First-principles data

calcite LuBO3 (#167) was studied in PET-MAD-S 1.6 (machine-learned potential), where its volume equals 11 Å3/atom. In experiments on it, the volume is 11.31 Å³/atom (diffraction).